Compound, Symmetry, System, Theory, Remark, Result, observed
Ru3Ni2, Immm, -, PBE, -, density of states within about 0.2 eV of the Fermi level 1.404 states/eV per atom, -
K2NiF4-type PbBa2O4, -, +5.4% shear deformation between [001] and [110], PBE, -, lowest optical phonon at the zone centre (negative if imaginary) 58.69 cm⁻¹; mean electronic relative permittivity 5.192; long-wavelength refractive index (mean over directions) 2.279, -
W2SSe3, P-3m1, P-3m1 order with 20% unlike pairs, rev-vdW-DF2, -, theoretical band gap 0.70 eV, -
MnTe, P63/mmc, "+2% biaxial strain in the (0001) plane, other dimensions held", PBEsol, -, "mean Fermi velocity 3.248 10⁵ m/s; largest spin moment on one atom 3.697 μB; energy relative to the unstrained cell 3.518 meV/atom; mean in-plane stress, positive in tension 1.773 GPa", "MnTe (P63/mmc): ordered moment 4.62 μB (for Mn, at 2 K, by neutron diffraction, on a single crystal)"
PtNiCu2, C2/m, -, PET-OMat-S (machine-learned potential), -, shear modulus (Hill average) 67.97 GPa; Young's modulus (Hill average) 181.4 GPa; Poisson's ratio (Hill average) 0.334; longitudinal speed of sound in a polycrystal 4.661 km/s; transverse speed of sound in a polycrystal 2.325 km/s; elastic Debye temperature 334.0 K, -
Ge2SbAlTe5, "P3m1, no. 156", P = 6 GPa, HSE06, "doubtful: the step to a band edge, which was taken from another method's bands, may not hold here", theoretical band gap 0.00 eV, -
InHg, "R-3m, no. 166", "biaxial ε_∥ = -1.5%, (0001) plane", PET-OMAD-S (machine-learned potential), -, volume 24.2 Å³ per atom, unstrained InHg (R-3m): volume 24.34 Å³/atom (diffraction)
Al3AsSb2, "P3m1, no. 156", -, PBEsol, -, volume 27.1 Å³ per atom, -
Pb2ZrTiO6, P4/mmm, -, MACE-MPA-0 (machine-learned potential), -, bulk modulus 166 GPa, "PbZr0.5Ti0.5O3 (alloy): bulk modulus 76 GPa (ceramic, sample possibly porous)"
ZrO2, P42/nmc, -2.25% uniaxial strain along [110], PBEsol, -, lowest optical phonon at the zone centre (negative if imaginary) 127.0 cm⁻¹; mean electronic relative permittivity 5.588; long-wavelength refractive index (mean over directions) 2.364, "ZrO2 (tetragonal, P42/nmc): refractive index 2.05 (film, visible region, approximate); unstrained ZrO2 (tetragonal, P42/nmc): electronic permittivity 4.9 (average over directions)"
VTaO5, "I4mm, no. 107", P = 4 GPa, PBE, -, theoretical smallest direct gap 0.231 eV, -
C, -, "sheet, -0.8% biaxial strain in its plane", r2SCAN, without LO-TO splitting, highest zone-center phonon 1644 cm⁻¹, -